DFT results

hexagonal AlPd2Zr [P6_3/mmc]
functional: PET-OMAD-S (machine-learned potential)
C44: 41.62 GPa
Poisson's ratio νH in the Hill approximation: 0.341
longitudinal sound velocity vl (polycrystalline): 5.109 km s⁻¹
transverse wave speed cT in a polycrystalline solid: 2.508 km s⁻¹
Debye temperature from elastic constants: 327.7 K
lab value: AlPd2Zr (Fm-3m): Debye temperature 189 K (polycrystal, calorimetric, T³ term of the low-temperature heat capacity)

PbSi7C3Ge5 [R3m], at 4 GPa
functional: r2SCAN
DOS near EF (about ±0.4 eV): 0.096 states/eV per atom